Calculated properties

K2OsCl4Br2 (space group Imm2), at 1 GPa | GGA-PBEsol | magnetic moment: 0.22 Bohr magnetons per atom
MnSn2 (space group I4/mcm), -2.25% biaxial strain in the (100) plane | LDA (VWN) | magnetic moment: 0.60 Bohr magnetons per atom
W3ReS8 (space group P-6m2), at 0.5 GPa | SCAN | magnetic moment: 0.06 Bohr magnetons per atom
VNbO4 (space group P21) | PBEsol+U | magnetic moment: 0.33 Bohr magnetons per atom
Cr2SbTe (space group P-6m2), -1.2% biaxial strain in the (0001) plane | r2SCAN+rVV10 | magnetic moment: 1.75 Bohr magnetons per atom
CoAg (space group P-3m1) | LAK | magnetic moment: 0.97 Bohr magnetons per atom
FeRu (space group Pm-3m), -1% biaxial strain in the (001) plane | GGA-PBE | magnetic moment: 0.00 Bohr magnetons per atom
Sr2VAl3O8 (space group P21) | PBE+U | magnetic moment: 0.14 Bohr magnetons per atom
Gd3Hg6Ge5 (space group Pmmn) | PBE+U | magnetic moment: 0.52 Bohr magnetons per atom
FePt2Ni (space group P4/mmm), at 4.5 GPa | GGA-PBE | magnetic moment: 1.18 Bohr magnetons per atom
FePd (space group R-3m) | r²SCAN | magnetic moment: 1.70 Bohr magnetons per atom [observed: FePd (disordered fcc, Fm-3m): saturation moment per atom = 1.5 μB (298 K, atomically disordered)]
LiFe6Ga4 (space group R-3m) | r²SCAN | magnetic moment: 1.20 Bohr magnetons per atom
WCrTe4 (space group P-6m2) | revPBE | magnetic moment: 0.34 Bohr magnetons per atom
L10 NiPt (space group P4/mmm) | r²SCAN | magnetic moment: 0.63 Bohr magnetons per atom [observed: NiPt (disordered, Fm-3m): saturation moment per atom = 0.25 μB (disordered, vibrating sample magnetometer)]
VSnS4 (space group P2/m), -1.5% biaxial strain in the (100) plane | LDA | magnetic moment: 0.11 Bohr magnetons per atom
MnZnTiO4 (space group Imma), +1.5% uniaxial strain along [001] | GGA-PBE | magnetic moment: 0.70 Bohr magnetons per atom
Pb2RuNbO6 (space group P4/mmm) | r²SCAN | magnetic moment: 0.11 Bohr magnetons per atom
L10 FePt (space group P4/mmm) | LDA | magnetic moment: 1.59 Bohr magnetons per atom [observed: net moment = 1.7 μB/atom]
TiSn (space group P-3m1) | GGA-PBE | magnetic moment: 0.55 Bohr magnetons per atom
CsRbCrF6 (space group Cmcm) | r²SCAN | magnetic moment: 0.22 Bohr magnetons per atom
Fe (space group I4/mmm), -1% biaxial strain in the (001) plane | GGA-PBE | magnetic moment: 0.00 Bohr magnetons per atom [observed: Fe (bct, I4/mmm): saturation moment per atom = 2.2 μB (40 K, 0.8 nm film on MgO(001), Au capped, polarised neutron reflection)]
YVSe4 (space group P-6m2), on the lattice of BiVSe4 | LDA | magnetic moment: 0.15 Bohr magnetons per atom
Mn2OSe (space group R-3m) | GGA-PBEsol | magnetic moment: 2.02 Bohr magnetons per atom
Fe2PtPd3Ni2 (space group Amm2) | GGA-PBE | magnetic moment: 1.13 Bohr magnetons per atom